Simulation summary

formula  symmetry  case  method  remark  result  experiment
Nb3WS5Te3  Cm  -  r²SCAN+D3(BJ)  -  calculated E_gap 0.00 eV  -
2H-WSSe  P63mc  sheet, 3 layers  rev-vdW-DF2  doubtful  ionization potential (IP) 3.78 eV  -
Ta2Mo3  Fmmm  -  EAM (force field)  -  shear modulus (VRH average) 96.01 GPa; Young's modulus E in the Hill approximation 253.2 GPa  -
ScGaAlN3  I4mm  (110) surface, 4.3 Å film  DFT-LDA  -  EA 3.18 eV  -
(1 0 0) monoclinic AuNi₂ surface  C2/m  13.1 Å thick  DFT (PBE)  -  avg. NN distance rNN 2.543 Å; film thickness t from the outermost nuclear positions 10.98 Å; minimum interatomic distance 2.475 Å  -
tetragonal MoVO₅  P4/n  free-standing 2D crystal, 1 layer thick  r²SCAN+rVV10  doubtful: it includes the strain energy of another functional's geometry  E_f -2.21 eV atom⁻¹  -
hexagonal Hg₃AsSe₃SI  P6₃mc  free-standing 2D crystal, 2L  r²SCAN+D3(BJ)  -  avg. NN distance rNN 2.508 Å; vertical height h between the lowest and highest atoms 8.550 Å; mean layer spacing 5.078 Å  -
monoclinic MoZrTe₄  P2₁/m  V_Te[0] (site 1 of 4), 24-atom supercell  r²SCAN+rVV10  -  average outward movement of the atoms coordinating the defect site 0.083 Å; maximum atomic displacement in the host lattice 0.263 Å  -
(1 0 0) beta-Sn surface  I4₁/amd  17.8 Å thick  DFT (PBE)  doubtful: the k-mesh, or the interpolation on it, may be too coarse  density of states N(E) averaged over approximately EF ± 0.2 eV 0.526 states/eV per atom  -
(112̄0) hexagonal MoTiN₂ surface  P6₃/mmc  4.3 Å thick  r2SCAN meta-GGA  -  density of states N(E) averaged over approximately EF ± 0.2 eV 0.701 states/eV per atom  -
(0 0 1) orthorhombic RuTiSi surface  Pnma  7.2 Å thick  PET-OMat-S (machine-learned potential)  -  surface formation energy 2.23 J m-2  -
rhombohedral InSe  R3m  free-standing 2D crystal, 2L  PBE+D3(BJ)  -  cleaving energy 0.31 J m-2  -
(1 0 0) orthorhombic PtIrGeSi surface  Pmn2₁  3.6 Å thick  r2SCAN meta-GGA  -  surface formation energy 1.23 J m-2  -
simple cubic Ge  Pm3̄m  -  r2SCAN meta-GGA  -  density of states N(E) averaged over approximately EF ± 0.2 eV 0.438 states/eV per atom; mean magnitude of the group velocity on the Fermi surface 14.68 10⁵ m/s  -
WS3  P4/ncc  sheet, 1 layer  r²SCAN+D3(BJ)  -  avg. NN distance rNN 2.195 Å; vertical height h between the lowest and highest atoms 5.533 Å; unit cell dimension a 5.791 Å  -
orthorhombic WThB₄  Cmmm  Y_Th, 1 in every 4 substituted  PET-OMat-S (machine-learned potential)  -  substitutional energy -0.18 eV  -
Bi4SeS3I4  Pm  -  DFT-LDA  -  polycrystalline transverse sound velocity 1.295 km/s; elastic-constant Debye temperature TD 139.3 K  -
(1 0 0) tetragonal NiCoHfSi₂ surface  I4̄m2  5.5 Å thick  DFT (PBE)  -  WF 4.59 eV  -
stishovite (SiO2)  P42/mnm  -  DFT-LDA  -  unit cell dimension a 4.162 Å; length of lattice vector c 2.673 Å  a = 4.178, c = 2.666 Å (powder X-ray diffraction)
rhombohedral HfSiC₂  R3m  Nb_Hf, biaxially strained by +2.25% in the ordered crystal's own (0001) plane, 1 out of 7  DFT (PBE)  -  substitutional energy 0.82 eV  -
(101̄0) L11 CuNi surface  -  5.7 Å thick  optB88-vdW  -  density of states N(E) averaged over approximately EF ± 0.2 eV 1.325 states/eV per atom  -
TaN  P-3m1  neutral Ta vacancy, 36-atom cell, N-rich  PET-OMAD-S (machine-learned potential)  -  ΔEf -0.38 eV  -
Zn3CdS3Se  Cm  -  DFT (PBEsol)  -  V/N 21.3 A^3/atom  -
Ga4AsPSb2  Pm  -  DFT (PBE)  -  longitudinal sound velocity vl (polycrystalline) 4.455 km/s; polycrystalline transverse sound velocity 2.616 km/s; elastic-constant Debye temperature TD 291.8 K  -